Calculations on TiGe$_{2}$O$_{6}$ (space group #5) (-1.5% [001] uniaxial strain) with DFT (PBEsol) yield a strain energy of 0.727 meV atom⁻¹ and a σ$_{uniaxial}$ (tensile > 0) of -0.787 GPa.
Calculations on ZrPb$_{2}$O (space group #65) (in the ZrSn$_{2}$O lattice) with DFT (PBEsol) yield a near-Fermi-level density of states (DOS, window half-width ≈ 0.2 eV) of 0.385 states/eV per atom.
With PBE+D3(BJ), we obtain for AlB5As6 (space group Amm2) an E$_{form}$ of 0.52 eV atom⁻¹.
With DFT (PBEsol), we obtain for CaAg$_{2}$GeO$_{4}$ (space group #121) a bulk modulus of 95 GPa.
Calculations on ordered CdS$_{0.5}$Se$_{0.5}$ (space group #166) with SevenNet-l3i5 (machine-learned potential) yield an E$_{form}$ of -0.49 eV atom⁻¹.
Calculations on RhCu$_{3}$ (space group #65) ((001)-plane biaxial strain: -0.75%) with PET-OMAD-S (machine-learned potential) yield a lowest optical phonon frequency at Γ (imaginary shown as negative) of 91.30 cm^-1.
With MACE-MPA-0+D3(BJ) (machine-learned potential), we obtain for ordered Cd$_{0.5}$Zn$_{0.5}$In$_{2}$O$_{4}$ (space group #216) a lowest optical phonon frequency at Γ (imaginary shown as negative) of 74.23 cm^-1.
With PET-OMat-S (machine-learned potential), we obtain for LaIr$_{3}$Si$_{2}$ (space group #191) an E$_{form}$ of -0.94 eV atom⁻¹.
With HSE03, we obtain for a sheet of ZrPtSe4 a computed energy gap of 0.64 eV.
With SevenNet-l3i5 (machine-learned potential), we obtain for MoP (space group #194) ((0001)-plane biaxial strain: +2%) a lowest optical phonon frequency at Γ (imaginary shown as negative) of 105.6 cm^-1.
With PW91, we obtain for ordered Sn$_{0.75}$Ge$_{0.25}$ (space group #115) a near-Fermi-level density of states (DOS, window half-width ≈ 0.2 eV) of 0.095 states/eV per atom.
Calculations on ordered Sc$_{0.25}$In$_{0.75}$N (space group #221) with DFT-LDA yield a computed energy gap of 0.00 eV.
With DFT (PBEsol), we obtain for LaTaO4 (space group P-4m2) a CBM effective mass of 0.82 m_e.
Calculations on HfSTe (space group #160) with DFT (PBE) yield a computed energy gap of 0.17 eV.
Calculations on SnWSe$_{4}$ (space group #10) (at 4 GPa) with r2SCAN+rVV10 yield a computed energy gap of 0.00 eV.
With DFT (PBE), we obtain for ordered Si$_{1.5}$Ge$_{0.5}$Pb (space group #22) a cell volume per atom of 22.5 A^3/atom.
With DFT (PBEsol), we obtain for NbCu (space group #187) a near-Fermi-level density of states (DOS, window half-width ≈ 0.2 eV) of 0.799 states/eV per atom and a ⟨v$_{F}$⟩ of 5.005 10⁵ m/s.
Calculations on Eu$_{3}$Pd$_{12}$Ag$_{8}$P$_{6}$ (space group #225) with PBE+U yield a computed gap between occupied and unoccupied bands at the sampled k-points (may overestimate the band gap, reported as 0 below 0.1 eV) of 0.00 eV.
Calculations on Fe$_{3}$NiP$_{4}$ (space group #6) (+3% [100] uniaxial strain) with optB88-vdW yield a cell volume per atom of 12.0 A^3/atom.
Calculations on Pb4Mn4PAs3 (space group Pmm2) (on the lattice of Na4Mn4PAs3) with DFT (PBEsol) yield a computed energy gap of 0.00 eV.
With DFT (PBEsol), we obtain for antiperovskite Ca3PbO (space group Pm-3m) (+2% uniaxial strain along [110], other dimensions held) (remark: without LO-TO splitting) a highest optical phonon frequency at Γ of 284 cm^-1.
Calculations on a 2D form of ordered W$_{0.5}$Mo$_{0.5}$Te$_{2}$ with SCAN yield an EA of 3.59 eV.
Calculations on Hf$_{5}$ZrN$_{6}$ (space group #187) ((0001)-plane biaxial strain: -3%) with DFT (PBEsol) yield a cell volume per atom of 11.0 A^3/atom.
With DFT (PBE), we obtain for V$_{5}$GaC$_{2}$ (space group #140) a maximum local spin moment of 0.000 μ_B.
With rev-vdW-DF2, we obtain for HfSSe (space group #10) ((100) biaxial strain, ε$_{∥}$ = +3%, ε$_{⊥}$ = 0) (remark: without LO-TO splitting) a highest optical phonon frequency at Γ of 296 cm^-1.
With DFT (PBEsol), we obtain for AlP (space group #186) (in the AlAs lattice) a computed minimum vertical band gap of 2.058 eV. In experiments on unstrained AlP (zincblende, F-43m), the smallest direct gap is 3.63 eV (at zone centre, extrapolated to 0 K).
Calculations on ordered Mg$_{0.5}$Zn$_{0.5}$O (space group #166) (+2.4% [0001] uniaxial strain) with DFT (r2SCAN) yield a harmonic mean of the directional hole effective masses of 1.095 m_e.
Calculations on CsTlCl$_{3}$ (space group #225) (-1% [110] uniaxial strain) with DFT (r2SCAN) (remark: doubtful) yield a CBM effective mass of 0.30 m_e.
With MACE-MPA-0 (machine-learned potential), we obtain for 39R-SiC ((11$\bar{2}$0)-plane biaxial strain: -3%) a cell volume per atom of 10.1 A^3/atom. In the lab, unstrained SiC (P3m1) shows a volume of 10.34 Å³/atom (diffraction).
With PET-MAD-S 1.6 (machine-learned potential), we obtain for a 2D form of TaSe$_{2}$ (-3% uniaxial strain along the shortest lattice vector) a strain energy of 7.201 meV atom⁻¹ and a uniaxial membrane stress (negative in compression) of -2.186 N/m.
Calculations on Mo3ReS5Se3 (space group P3m1) with PBE+D3(BJ) yield a cell volume per atom of 18.2 A^3/atom.
Calculations on A15 Ti$_{3}$Au with DFT (PBEsol) yield a near-Fermi-level density of states (DOS, window half-width ≈ 0.2 eV) of 0.954 states/eV per atom.